Calculated properties

Q: What does DFT-r2SCAN give for Pb3Mg2S5 (R-3m) (-2% [1-100] uniaxial strain)?
A: The cell volume per atom is 22.8 A^3/atom.

Task: estimate the DFT-r2SCAN result for LiEuSF (P4/nmm).
Answer: cell volume per atom 17.1 A^3/atom

Task: estimate the MACE-MPA-0 (machine-learned potential) result for GaZrSc2O (P4/mmm).
Answer: cell volume per atom 17.0 A^3/atom

Task: estimate the SOGGA result for Zn3InAu2 (P-4m2).
Answer: cell volume per atom 18.9 A^3/atom

Q: What does HSE12 give for Sn4Cu2In (R-3m) (under biaxial strain of +2% in the (11-20) plane)?
A: The cell volume per atom is 23.4 A^3/atom.

Task: estimate the SevenNet-l3i5 (machine-learned potential) result for fluorite-type platinum dialuminide (Fm-3m) (+1.2% [111] uniaxial strain).
Answer: cell volume per atom 17.5 A^3/atom
As measured, unstrained PtAl2 (Fm-3m) has a volume of 17.20 Å³/atom (diffraction).

Q: What does DFT-PBEsol give for AlVZr2N2 (Imm2)?
A: The cell volume per atom is 13.6 A^3/atom.

Q: What does DFT (LDA) give for PdRb2H6 (Fm-3m) (-1.6% [110] uniaxial strain)?
A: The cell volume per atom is 15.5 A^3/atom.

Task: estimate the r²SCAN+D3(BJ) result for LiO2Cl (Cmcm).
Answer: cell volume per atom 13.5 A^3/atom
In the lab, LiO2Cl (P42/ncm) shows a volume of 14.35 Å³/atom (293 K, diffraction).

Q: What does r²SCAN+rVV10 give for HgAcO6I (P312)?
A: The cell volume per atom is 15.5 A^3/atom.

Q: What does PET-OMat-S (machine-learned potential) give for ZnCd4Se2Te3 (R3m)?
A: The cell volume per atom is 32.4 A^3/atom.

Task: estimate the MACE-MPA-0+D3(BJ) (machine-learned potential) result for Ga4PbCa3O10 (P1).
Answer: cell volume per atom 12.7 A^3/atom

Task: estimate the mBEEF result for AlInPd2 (P6_3/mmc).
Answer: cell volume per atom 16.6 A^3/atom

Q: What does DFT-PBEsol give for Ru2YSrSi2 (P4mm)?
A: The cell volume per atom is 20.7 A^3/atom.

Q: What does DFT (LDA) give for Al7GaSr2 (P-4m2)?
A: The cell volume per atom is 21.1 A^3/atom.

Q: What does r²SCAN+rVV10 give for Hg2Mg2Ca (I4/mmm)?
A: The cell volume per atom is 24.3 A^3/atom.

Q: What does DFT-PBEsol give for CuLi4NI2 (Immm)?
A: The cell volume per atom is 19.4 A^3/atom.

Task: estimate the PET-MAD-S 1.6 (machine-learned potential) result for FrScO2 (P63/mmc).
Answer: cell volume per atom 17.4 A^3/atom

Task: estimate the DFT-HSE06 result for Mg2SrAs2 (P-3m1).
Answer: cell volume per atom 25.0 A^3/atom

Task: estimate the GFN1-xTB (tight binding) result for In7As6Sb (R3m).
Answer: cell volume per atom 29.0 A^3/atom

Q: What does HSEsol give for GaTiIr2 (Fm-3m)?
A: The cell volume per atom is 14.0 A^3/atom.

Q: What does bond-order (force field) give for Cd5Se3Te2 (R3m) (+0.75% [0001] uniaxial strain)?
A: The cell volume per atom is 30.1 A^3/atom.

Q: What does PET-OMat-S (machine-learned potential) give for InCuPtTi (F-43m)?
A: The cell volume per atom is 16.2 A^3/atom.

Q: What does SevenNet-l3i5 (machine-learned potential) give for Rb2CdI3Cl (Immm)?
A: The cell volume per atom is 42.8 A^3/atom.

Task: estimate the DFT-PBEsol result for NiSiP (F-43m).
Answer: cell volume per atom 13.5 A^3/atom

Q: What does LDA+SOC give for Mg4STe2Se (Pm)?
A: The cell volume per atom is 27.7 A^3/atom.

Q: What does DFT-r2SCAN give for ZnHgTe2 (P3m1) (-3% biaxial strain in the (11-20) plane)?
A: The cell volume per atom is 31.0 A^3/atom.

Q: What does DFT-HSE06 give for Ga4P3Sb (P3m1)?
A: The cell volume per atom is 22.3 A^3/atom.

Q: What does DFT-r2SCAN give for B2 IrAl (Pm-3m) (+1.5% biaxial strain in the (110) plane)?
A: The cell volume per atom is 13.7 A^3/atom.

Task: estimate the DFT-r2SCAN result for TaNO (I41md) (-3% biaxial strain in the (001) plane).
Answer: cell volume per atom 12.9 A^3/atom
Measurements on unstrained TaNO (P21/c) find a volume of 10.66 Å³/atom (diffraction).

Q: What does DFT-r2SCAN give for Ba2As (I4/mmm)?
A: The cell volume per atom is 38.1 A^3/atom.
When it is measured, the volume is 38.07 Å³/atom (diffraction).

Q: What does DFT-PBEsol give for LiNaSeO4 (I-4)?
A: The cell volume per atom is 15.0 A^3/atom.